First-principles data

compound; space group; method; mean atomic volume [Å³ per atom]; measured
Tl4N2Br5; C2/m, #12; r2SCAN+rVV10; 29.2; -
Zr6SiAs2; P-62m, #189; DFT-r2SCAN; 19.9; -
PuBe13; Fm-3c, #226; DFT-r2SCAN; 9.6; -
Cs2Cu2CrS4; P42/mcm, #132; DFT-r2SCAN; 24.5; -
apatite-type Ca5V3O12F; -; DFT-r2SCAN; 13.6; Ca5V3O12F (P-1): volume = 13.58 Å³/atom (diffraction)
Ta11Al4; P2/m, #10; DFT-r2SCAN; 17.3; -
C12H14N2O3; P-1, #2; r2SCAN+rVV10; 8.4; -
RbBeInCl4; P21/m, #11; r2SCAN+rVV10; 26.9; -